DFT results

O$_3$PdSr$_2$ (Immm), +2.4% biaxial strain in the (001) plane by GGA-PBE → atomic volume 16.1 Å^3/atom [measured: unstrained O3PdSr2 (Immm): volume 15.05 Å³/atom (diffraction)]
ordered W$_{0.75}$Mo$_{0.25}$O$_3$ (P4), -1% biaxial strain in the (100) plane by GGA-PBEsol → atomic volume 13.3 Å^3/atom
MoTa (Cmmm) by PET-OMAD-S (machine-learned potential) → atomic volume 16.4 Å^3/atom
PbS$_2$Zn (R3m) by PET-OMat-S (machine-learned potential) → atomic volume 27.1 Å^3/atom
NbTa3P4 (Pm), +2.4% uniaxial strain along [100] by GGA-PBEsol → atomic volume 15.9 Å^3/atom
molybdenum mononitride (MoN) (P$\bar{6}$2m) by SCAN → atomic volume 10.8 Å^3/atom [measured: MoN (P63mc): volume 10.01 Å³/atom (diffraction)]
ordered Sc$_{0.5}$In$_{0.5}$N (P4/mmm) by WC → atomic volume 12.1 Å^3/atom
siderite (iron(II) carbonate), -1.6% biaxial strain in the (0001) plane by SevenNet-l3i5 (machine-learned potential) → atomic volume 10.0 Å^3/atom [measured: unstrained FeCO3 (R-3c): volume 9.77 Å³/atom (diffraction)]
AgCl$_8$CuY$_2$ (P$\bar{4}$) by GGA-PBE → atomic volume 29.0 Å^3/atom
ordered MnS$_{0.5}$Se$_{0.5}$ (R$\bar{3}$m), +1.2% biaxial strain in the (11-20) plane by MACE-MPA-0 (machine-learned potential) (remark: not the ground state) → atomic volume 18.8 Å^3/atom
AlC$_2$Ta$_3$ (P6$_3$/mmc), -1.5% uniaxial strain along [0001] by r²SCAN → atomic volume 13.1 Å^3/atom [measured: unstrained AlC2Ta3 (P63/mmc): volume 13.32 Å³/atom (293 K, diffraction)]
MoWO5 (Amm2) by PET-OMat-S (machine-learned potential) → atomic volume 14.1 Å^3/atom